Calculated properties

optB86b-vdW run on FeB-type SiTi finished: formation enthalpy = -0.77 eV per atom; vs measured: formation enthalpy = -39.2 kcal/mol (orthorhombic)
BEEF-vdW run on CInTi₂ (P6₃/mmc) finished: formation enthalpy = -0.64 eV per atom
revTPSS run on Tl4Ta2S11 (P-1) finished: formation enthalpy = -0.57 eV per atom
AM05 run on ZnIn2Te4 (I-4) finished: formation enthalpy = -0.34 eV per atom
r2SCAN+D4 run on C14 YOs2 (P63/mmc) finished: formation enthalpy = -0.32 eV per atom; vs measured: formation enthalpy = -74.4 kJ/mol (powder, direct synthesis calorimetry at 1473 K)
hybrid DFT (HSE06) run on rock-salt CTh (Fm3̄m) finished: formation enthalpy = -0.39 eV per atom; vs measured: formation enthalpy = -125.5 kJ/mol, or -0.6504 eV/atom (cubic, 298 K)
HSE06, corrected for spin-orbit coupling run on Cu₃SbSe₄ (I4̄2m) finished: formation enthalpy = -0.28 eV per atom; vs measured: formation enthalpy = -178.6 kJ/mol (298 K, EMF)
PBE0 run on CsCl-type AgLa (Pm3̄m) finished: formation enthalpy = -0.28 eV per atom
AM05 run on Heusler HfNi₂Sn finished: formation enthalpy = -0.55 eV per atom
MS2 run on gamma-Ni₃₁Si₁₂ finished: formation enthalpy = -0.38 eV per atom; vs measured: formation enthalpy = -1850 kJ/mol
vdW-DF-cx run on hexagonal CrH (P63/mmc) finished: formation enthalpy = -0.04 eV per atom; vs measured: formation enthalpy = -6 kJ/mol, or -0.031 eV/atom (298 to 423 K)
r2SCAN+D4 run on BiClO₂Pb (Cmcm) finished: formation enthalpy = -1.48 eV per atom
r2SCAN0 run on cubic H₂La finished: formation enthalpy = -0.82 eV per atom; vs measured: formation enthalpy = -48.3 kcal/mol (298 K)
revPBE run on chalcopyrite CuGaS₂ finished: formation enthalpy = -0.54 eV per atom
DFT (PBEsol) run on chalcopyrite CdP₂Sn (I4̄2d) finished: formation enthalpy = -0.09 eV per atom; vs measured: formation enthalpy = -89.8 kJ/mol
MACE-MPA-0 (a learned potential that was trained on PBE), at its own relaxed structure and not DFT's run on cubic Laves phase GdRh₂ finished: formation enthalpy = -0.73 eV per atom; vs measured: formation enthalpy = -196.2 kJ/mol (powder, direct synthesis calorimetry)
HSEsol run on ClO₈Pb₂Se₂V (P2₁) finished: formation enthalpy = -1.39 eV per atom
hybrid DFT (HSE06) run on CsH₂O₄P (P2₁/m) finished: formation enthalpy = -1.90 eV per atom; vs measured: formation enthalpy = -374 kcal/mol (298 K)
r2SCAN+D3 run on Au₂K₂S₄Sn (P1̄) finished: formation enthalpy = -0.80 eV per atom
PET-OMATPES (a learned potential that was trained on r2SCAN), at its own relaxed structure and not DFT's run on B₈Na₂O₁₃ (P2₁/c) finished: formation enthalpy = -2.55 eV per atom; vs measured: formation enthalpy = -5902.8 kJ/mol (298 K)
DFT (r2SCAN) run on α-Mg3Bi2 (P-3m1) finished: formation enthalpy = -0.32 eV per atom; vs measured: formation enthalpy = -155 kJ/mol (La2O3 type (D5_2), 298 K)
RPBE run on CuF (F-43m) finished: formation enthalpy = -0.75 eV per atom
PBE0 run on CoF₃Rb (Pm3̄m) finished: formation enthalpy = -2.70 eV per atom
revTPSS run on Cu₂RbS₄V (Ama2) finished: formation enthalpy = -0.79 eV per atom
revPBE+D3 run on wolframite-type MgWO4 (P2/c) finished: formation enthalpy = -2.37 eV per atom; vs measured: formation enthalpy = -2.495 eV/atom (298 K)
vdW-DF2 run on hexagonal GaMnPt (P6₃/mmc) finished: formation enthalpy = -0.33 eV per atom
revPBE+D3 run on La₂O₂Te (I4/mmm) finished: formation enthalpy = -3.01 eV per atom
LAK run on tetragonal SeTl finished: formation enthalpy = -0.34 eV per atom; vs measured: formation enthalpy = -61.3 kJ/mol (298 K)
revPBE run on fluorite O₂Th finished: formation enthalpy = -3.71 eV per atom; vs measured: formation enthalpy = -1226.4 kJ/mol (fluorite, 298 K, combustion calorimetry)
vdW-DF-cx run on chalcopyrite CuGaTe₂ finished: formation enthalpy = -0.21 eV per atom; vs measured: formation enthalpy = -168.2 kJ/mol, or -0.4358 eV/atom
MS2 run on orthorhombic GaNdO₃ finished: formation enthalpy = -2.73 eV per atom
AM05 run on CuGa₃K₂Se₆ (C2/c) finished: formation enthalpy = -0.79 eV per atom